Calculations on Al2SnSi3O11 in P1 with HSE06+D3(BJ) yield a computed lowest direct bandgap of 4.196 eV.

With PBEsol, we obtain for Sc₂Cu₉Ga in P4/mmm a formation enthalpy of -0.08 eV per atom.

With r2SCAN, we obtain for a sheet of HfZrTaS₆ (-1.2% equibiaxial in-plane strain) a mean nearest-neighbour distance of 2.493 angstrom, a thickness t measured between outermost atomic centres of 3.006 angstrom, a minimum first-shell coordination distance d_min of Zr of 2.541 angstrom and a longest Zr bond length in the first coordination shell of 2.570 angstrom.

With r2SCAN, we obtain for Mg2CdGeO4 in Cm (remark: doubtful) a directionally averaged hole effective mass (harmonic mean) of 1.830 m_e.

With PBEsol, we obtain for Rh₂Cu₇ in P3̄1m a volume of 11.9 Å³/atom.

With HSE06, we obtain for CaIrSn2 in Cmcm (remark: doubtful: it includes the strain energy of another functional's geometry) a formation enthalpy of -0.66 eV per atom.

With PET-OMAD-S (machine-learned potential), we obtain for Cu3Au-type TiPt₃ (-1% uniaxial deformation along [001]) a volume of 14.8 Å³/atom. Experimentally, unstrained TiPt3 (Pm-3m) has a volume of 14.80 Å³/atom (diffraction).

With r2SCAN+D3(BJ), we obtain for ordered Hf₀.₅Zr₀.₅S₁.₂₅Se₀.₇₅ in Pm (strained +1.5% in shear between [100] and [010]) a directionally averaged hole effective mass (harmonic mean) of 0.306 m_e, a total energy per atom referenced to zero strain of 0.914 meV per atom and a shear stress component of 0.829 GPa.

With r2SCAN, we obtain for Nb₂Fe₃Ni in R3̄m (parallel spins) a magnetization M of 0.61 μB/atom.

Calculations on anti-CdI2-type CTa₂ (under 2.5 GPa) with r2SCAN yield a volume of 13.7 Å³/atom. In experiments on CTa2 (P-3m1) at ambient pressure, the volume is 13.77 Å³/atom (293 K, diffraction).

Calculations on Rh₃Co in P6₃/mmc with PBEsol yield a lattice constant a of 5.298 angstrom, a lattice parameter c of 4.255 angstrom, a theoretical density of 11.81 g/cc and a mean nearest-neighbour distance of 2.609 angstrom.

With PBE0, we obtain for NaLiWO₄ in I4̄ a volume of 16.4 Å³/atom.

Calculations on ZnHg₂STe₂ in P3m1 with PET-MAD-S 1.6 (machine-learned potential) yield a volume of 30.0 Å³/atom.

Calculations on InAl5SbAs5 in Pmm2 with PBEsol yield an average electron effective mass of 0.18 m_e.

Calculations on Ni₅Cu₃ in R3̄m with PBEsol yield a volume of 10.7 Å³/atom.

With r2SCAN+rVV10, we obtain for CoPtSe₄ in C2/m a formation enthalpy of -0.39 eV per atom.

With r2SCAN, we obtain for WMoSi3C5 in R3m (-4.5% biaxial strain in the (0001) plane) a computed band gap of 0.00 eV.

Calculations on Pd₃ZrSSe₄ in P3m1 with r2SCAN+rVV10 yield a volume of 19.5 Å³/atom.

Calculations on Hf₃Nb₃N₄O₆ in Amm2 with PBEsol yield a computed band gap of 0.00 eV.

With SevenNet-l3i5 (machine-learned potential), we obtain for TaW₂Mo₈ in C2/m a K0 of 272 GPa.

Calculations on ordered HgGa₁.₅Al₀.₅In in Immm with LDA yield a formation enthalpy of 0.06 eV per atom.

Calculations on ordered Zr₀.₇₅Ti₀.₂₅S₂ in P4̄3m with PBEsol (remark: doubtful) yield a directionally averaged hole effective mass (harmonic mean) of 0.900 m_e.

With TASK, we obtain for CsPbBr₃ in P4/mbm (-3% uniaxial deformation along [001]) an average electron effective mass of 0.32 m_e.

Calculations on aluminate sodalite Sr₄Al₆O₁₂S with PBEsol yield a Voigt–Reuss–Hill shear modulus of 28.54 GPa, a Hill Young's modulus EH of 77.21 GPa, an elastic stiffness coefficient c11 of 117.1 GPa, an elastic stiffness coefficient c12 of 72.40 GPa and an elastic stiffness coefficient c44 of 33.63 GPa.